We ran MS-PBEl on C3 Nb3 V1 (space group R3m, rhombohedral) and found that its DOS within ~0.2 eV of E_F is 0.462 states/eV per atom.
When Pb1 Te4 Zn3 (space group Pm-3m, cubic) is calculated with PBEsol, the cell volume per atom is 25.5 Å³/atom.
We ran PBEsol on Au1 Cu1 Hf1 Sn4 Zr1 (space group Pmm2, orthorhombic) and found that its formation energy from the elements is -0.36 eV atom⁻¹.
When Co1 Pd2 (space group I4/mmm, tetragonal) is calculated with PBEsol, the K_0 is 208 GPa.
When scheelite-type strontium molybdate is calculated with HSE06+BSE, the binding energy E_bind of the lowest momentum-direct exciton is 1.825 eV, the E_opt (first bright exciton) is 3.921 eV and the refractive index at 589 nm including excitonic effects is 1.959. In experiments on it, the refractive index is 1.94 (scheelite, single crystal).
We ran r2SCAN on β-Y2NCl3 (+1.2% axial strain in the [010] direction) and found that its conduction-band effective mass is 1.41 m₀.
When Sr4CaCu (space group P4/mmm) is calculated with PBEsol, the K_0 is 17 GPa.
When lithium aluminum selenide (space group I-42d, tetragonal) is calculated with LDA, the calculated band gap is 2.87 eV. As measured, LiAlSe2 (Pna21) has a band gap of 3.6 eV (powder, optical band gap).